First-principles data

BLYP+D3 predicts that Cd3MgS2Te2 (space group Pmm2) (+1.6% biaxial strain parallel to (100)) has an average volume per atom of 30 Å³ per atom.
BEEF-vdW predicts that Sr2SeI2 (space group R-3m) has an average volume per atom of 42 Å³ per atom.
PET-MAD-S 1.6 (machine-learned potential) gives PdAl3Bi3 (space group I4mm) an average volume per atom of 22 Å³ per atom.
GAM predicts that TaIrGe (space group P-42m) has an average volume per atom of 19 Å³ per atom.
GGA-PBEsol gives CuAlTe2 (space group Ama2) an average volume per atom of 27 Å³ per atom.
GGA-PBEsol predicts that CaLaSe2 (space group P4/mmm) (-0.75% biaxial strain parallel to (001)) has an average volume per atom of 26 Å³ per atom.
GGA-PBEsol predicts that MnRhNiAl (space group Pmmm) has an average volume per atom of 13 Å³ per atom.
PET-OMAD-S (machine-learned potential) gives AuCu3 (space group Pmm2) an average volume per atom of 13 Å³ per atom. Experimentally, AuCu3 (Pm-3m) has a volume of 13.08 Å³/atom (diffraction).
GGA-PBEsol gives InAu2Sb (space group P21/m) (P21/m-type order, 60% pairs of dissimilar atoms) an average volume per atom of 21 Å³ per atom.
SevenNet-l3i5 (machine-learned potential) gives Y2C3N6 (space group C2/m) (ε_[010] = -1%, uniaxial) an average volume per atom of 13 Å³ per atom.
HSE predicts that SiO2 (space group Cc) has an average volume per atom of 16 Å³ per atom. In experiments on it, the volume is 14.65 Å³/atom (diffraction).
r²SCAN predicts that W2Rh2CoAl5 (space group P-1) (C2/m order) has an average volume per atom of 14 Å³ per atom.
r²SCAN gives Ga6AlBN4As4 (space group P1) (+1.5% biaxial strain parallel to (001)) an average volume per atom of 16 Å³ per atom.
GGA-PBEsol predicts that Ce2AsCl2I (space group P4mm) (ε_[001] = +1%, uniaxial) has an average volume per atom of 25 Å³ per atom.
MACE-MPA-0 (machine-learned potential) gives FeCo3Pd (space group P-1) (+1% uniaxial strain along [010]) an average volume per atom of 12 Å³ per atom.
r²SCAN predicts that VIr4Fe3 (space group I4/mmm) (remark: not the ground state; doubtful) has an average volume per atom of 14 Å³ per atom.
rev-vdW-DF2 predicts that Sc4SSeTe4 (space group R3m) has an average volume per atom of 27 Å³ per atom.
SCAN gives TiIr (space group Pmma) an average volume per atom of 15 Å³ per atom. In the lab, TiIr (P4/mmm) shows a volume of 15.21 Å³/atom (diffraction).
GGA-PBEsol predicts that RhCo7 (space group Fm-3m) (+1.5% biaxial strain parallel to (001)) has an average volume per atom of 11 Å³ per atom.
PET-OMat-S (machine-learned potential) predicts that Zr3Ru2Pt (space group P4/mmm) (+2% biaxial strain in the (001) plane) has an average volume per atom of 18 Å³ per atom.
r²SCAN predicts that Cs2NiRhS4 (space group P2/c) has an average volume per atom of 22 Å³ per atom.
r²SCAN predicts that Hf2MoWO10 (space group Pm) (+0.5% biaxial strain parallel to (001)) has an average volume per atom of 13 Å³ per atom.
GGA-PBEsol predicts that TaV3B4 (space group Cm) (ordered Cm structure) has an average volume per atom of 10 Å³ per atom.
GGA-PBEsol predicts that TiZnPt10P2 (space group I4/mmm) has an average volume per atom of 15 Å³ per atom.